First-principles data

## KCsSiH$_{6}$ in F$\bar{4}$3m, No. 216
PBEsol+D3(BJ) results
remark: doubtful: it includes the strain energy of another functional's geometry
enthalpy of formation: -0.34 eV/atom

## Cu3Au-type Cu$_{3}$Pt, Fe replacing Pt, 25% Fe
PBEsol results
cell parameter a: 3.648 Å
mean distance between the dopant and its 12 nearest neighbours: 2.547 Å
relative change in volume per atom: -1.478 %

## Mg2Cd3S4Se in Imm2, (100) surface, 8.2 Å film
HSE03 results
remark: doubtful: it includes the strain energy of another functional's geometry
γ$_{surf}$: 0.45 J m⁻²

## AgCu$_{3}$Sb$_{4}$S$_{8}$ in Pm, No. 6
r²SCAN results
conduction-band effective mass: 0.38 m_0

## Ga2Al3PAs4 in Imm2, neutral Al-on-Ga antisite (next to 4 As), 30-atom cell, from the pure elements
r²SCAN results
E$_{form}$: -0.36 eV

## In4AlPSb4 in Imm2, (010) surface, 11.2 Å film
PBEsol results
E$_{vac}$ − E$_{VBM}$: 4.50 eV

## MgCaP$_{2}$Se$_{6}$ in R3, No. 146, two-dimensional (2D) nanosheet, 3 layers
MGGAC results
hole effective mass (harmonic mean over directions): 0.973 m_0

## In$_{2}$ZnBa$_{5}$, slab model of the (010) surface, about 7 Å thick (on the ordered crystal's own axes)
r²SCAN results
E$_{vac}$ − E$_{F}$: 2.12 eV

## Cu$_{3}$YSr$_{2}$O$_{6}$ in P4/mmm, No. 123
MACE-MPA-0 (machine-learned potential) results
enthalpy of formation: -2.03 eV/atom

## rock-salt ScS in Fm-3m, F substituting for S, 1 in 16
HSE06 results
remark: doubtful
substitution energy: -0.45 eV

## Hf4Zr3C7 in Cm, N substituting for C (site 4 of 7), 1 in 21
r²SCAN results
cell parameter a: 5.714 Å
b: 3.300 Å
c: 18.95 Å
mean distance between the dopant and its 6 nearest neighbours: 2.341 Å
relative change in volume per atom: -0.330 %

## CoCl$_{3}$, two-dimensional (2D) nanosheet
r²SCAN+rVV10 results
E$_{vac}$ − E$_{VBM}$: 7.19 eV

## Cu2NiSnO4 in P2/m
N12 results
largest atomic spin magnetic moment: 1.472 Bohr magnetons

## AlZr$_{3}$S in Cmcm, No. 63, neutral Zr vacancy defect (15-fold site), 30-atom cell, from the pure elements
PET-MAD-S 1.6 (machine-learned potential) results
E$_{form}$: 2.78 eV

## Ga$_{4}$Pt$_{6}$La in P$\bar{6}$m2, No. 187, Si replacing Ga (9-fold site), 1 in 12
r²SCAN results
density of states N(E) averaged over approximately E$_{F}$ ± 0.4 eV: 0.396 states/eV per atom

## CuInTe2 in I-42d
r²SCAN results
cell parameter a: 6.231 Å
c: 12.49 Å
experiment: a = 6.179, c = 12.36 Å

## (100) BiCoZr$_{3}$ surface in P2$_{1}$/m, No. 11, 13.5 Å film
HSEsol results
density of states N(E) averaged over approximately E$_{F}$ ± 0.2 eV: 0.623 states/eV per atom

## (10$\bar{1}$1) Sn$_{4}$Cu$_{2}$Ag surface in R$\bar{3}$m, No. 166, 7.4 Å film
PBEsol results
density of states N(E) averaged over approximately E$_{F}$ ± 0.2 eV: 0.405 states/eV per atom

## Sr2CeO4 in Pbam, (010) surface, 5.1 Å film
PBEsol results
γ$_{surf}$: 0.91 J m⁻²

## In2Ga3As3Sb2 in Imm2, (100) surface, 8.5 Å film
LDA results
conduction band minimum below the vacuum level: 4.05 eV

## (100) Zr$_{2}$N$_{2}$O surface in C2/m, No. 12, 9.5 Å film
HSE06 results
average distance from each atom to its closest neighbor: 2.017 Å
height difference between the highest and lowest nuclei in the film: 7.793 Å
smallest interatomic separation: 1.903 Å

## HfSiO4 in I41/amd, Na substituting for Hf, 25% Na
r²SCAN results
cell parameter a: 6.591 Å
c: 6.115 Å
mean distance between the dopant and its 8 nearest neighbours: 2.354 Å
relative change in volume per atom: 3.602 %

## Mo$_{4}$W$_{2}$Ta$_{2}$Ti in C2/m, No. 12
HSE06 results
remark: doubtful: it includes the strain energy of another functional's geometry
enthalpy of formation: -0.14 eV/atom

## Sc5Bi3S in P63/mcm
r²SCAN results
density of states N(E) averaged over approximately E$_{F}$ ± 0.4 eV: 0.749 states/eV per atom

## Cs3Ag3P2 in R-3m, neutral Cs vacancy (14-fold site), 32-atom cell, from the pure elements
PBEsol results
E$_{form}$: 1.83 eV

## Bi$_{2}$In$_{6}$SbSe$_{3}$ in C2/m, No. 12
PET-MAD-S 1.6 (machine-learned potential) results
θ$_{D}$ from elastic constants: 214.9 K

## CdV$_{2}$Br$_{6}$, Hf replacing vanadium in a sheet, 1 in 10
r²SCAN+D3(BJ) results
remark: doubtful
net μ$_{spin}$ per cell: 25 Bohr magnetons
largest atomic spin magnetic moment: 2.712 Bohr magnetons

## VNb$_{2}$TaN$_{4}$ in P$\bar{6}$m2, No. 187, Cr replacing vanadium, 1 in 4
r²SCAN results
substitution energy: 1.97 eV

## Au2Ag in Cmcm, (100) surface, 4.1 Å film
r²SCAN results
theoretical energy band gap: 0.00 eV

## ε-Ag3Sn in Pmmn, (100) surface, 4.8 Å film
r²SCAN results
remark: doubtful
E$_{vac}$ − E$_{F}$: 4.44 eV

## Pd5Au2Zn2 in C2/m, (001) surface, 11.3 Å film
r²SCAN results
average distance from each atom to its closest neighbor: 2.645 Å
height difference between the highest and lowest nuclei in the film: 9.431 Å
smallest interatomic separation: 2.591 Å

## SnZrSe$_{4}$ in Pmn2$_{1}$, No. 31, two-dimensional (2D) nanosheet, 2 layers
rVV10 results
density of states N(E) averaged over approximately E$_{F}$ ± 0.2 eV: 0.321 states/eV per atom